PET-OMat-S (machine-learned potential) predicts that a nanosheet of ordered Sn$_{0.5}$Ge$_{0.5}$Se$_{2}$ [P2/m, #10] (1-layer) (remark: doubtful: it includes the strain energy of another functional's geometry) has a formation energy of -0.21 eV atom⁻¹. PBE+D3 predicts that InGaSSe [R3m] has a formation energy of -0.60 eV atom⁻¹. DFT-PBE predicts that Ta$_{2}$O$_{5}$ [Pmmn, #59] has a formation energy of -2.84 eV atom⁻¹. As measured, Ta2O5 (phase not stated) has a formation enthalpy of -2090 kJ/mol (298 K). DFT-PBEsol gives ordered Ga$_{0.375}$Al$_{0.625}$Sb$_{0.25}$As$_{0.75}$ [Cm, #8] (remark: doubtful: it includes the strain energy of another functional's geometry) a formation energy of -0.30 eV atom⁻¹. DFT-PBE gives Sc$_{2}$InN$_{3}$ [P2$_{1}$/m, #11] (remark: doubtful: it includes the strain energy of another functional's geometry) a formation energy of -1.34 eV atom⁻¹. PET-OMat-S (machine-learned potential) gives ZrBr [R$\bar{3}$m, #166] (remark: doubtful: it includes the strain energy of another functional's geometry) a formation energy of -1.11 eV atom⁻¹. DFT-PBE predicts that YSc2Sb3 [Immm] has a formation energy of -1.00 eV atom⁻¹. DFT-PBEsol gives TaAs2 [C2/m] a formation energy of -0.52 eV atom⁻¹. DFT-PBE gives TaPbSeS [P31m, #157] (remark: doubtful: it includes the strain energy of another functional's geometry) a formation energy of -0.75 eV atom⁻¹. PBE+D3(BJ) gives a nanosheet of NbWS$_{2}$Se$_{2}$ [Cm, #8] (1-layer) a formation energy of -0.75 eV atom⁻¹. DFT-r2SCAN predicts that SrLa$_{2}$O$_{4}$ [Cmcm, #63] has a formation energy of -3.41 eV atom⁻¹. PET-OMat-S (machine-learned potential) predicts that ordered Si$_{0.5}$Ge$_{0.5}$ [Iba2, #45] has a formation energy of 0.17 eV atom⁻¹. SevenNet-l3i5 (machine-learned potential) gives FeSbAs [Pmn2$_{1}$, #31] a formation energy of -0.16 eV atom⁻¹. DFT-r2SCAN gives CoNi$_{2}$PdSi$_{8}$ [Pmm2, #25] a formation energy of -0.33 eV atom⁻¹. SevenNet-0 (machine-learned potential) predicts that LaCo$_{2}$Ge [R$\bar{3}$m, #166] has a formation energy of -0.41 eV atom⁻¹. DFT-PBE predicts that Cd4ZnSe3S2 [Cm] (remark: doubtful: it includes the strain energy of another functional's geometry) has a formation energy of -0.63 eV atom⁻¹. rSCAN predicts that a nanosheet of MoSeTe [P6$_{3}$mc, #186] (1-layer) (remark: doubtful: it includes the strain energy of another functional's geometry) has a formation energy of -0.50 eV atom⁻¹. PET-MAD-S 1.6+D3(BJ) (machine-learned potential) gives CsCl-type KI a formation energy of -1.89 eV atom⁻¹. As measured, KI (Fm-3m) has a formation enthalpy of -327.65 kJ/mol (298 K). LAK gives Mg$_{4}$ZnCdO$_{6}$ [Cm, #8] (remark: doubtful: it includes the strain energy of another functional's geometry) a formation energy of -2.48 eV atom⁻¹. DFT-r2SCAN gives TiMoAl$_{4}$ [C2/m, #12] a formation energy of -0.36 eV atom⁻¹. PET-OMat-S (machine-learned potential) gives InGa5P3As3 [Pm] a formation energy of -0.34 eV atom⁻¹. r²SCAN+D4 gives CsCl-type RbI [Pm$\bar{3}$m, #221] (remark: doubtful: it includes the strain energy of another functional's geometry) a formation energy of -1.86 eV atom⁻¹. Experimentally, RbI (Fm-3m) has a formation enthalpy of -330 kJ/mol (298 K, thermochemical table). DFT-PBEsol gives PtNi$_{3}$Al$_{4}$ [Cmmm, #65] a formation energy of -0.73 eV atom⁻¹. DFT-PBE predicts that AuCuSn$_{8}$ [C222, #21] has a formation energy of -0.02 eV atom⁻¹.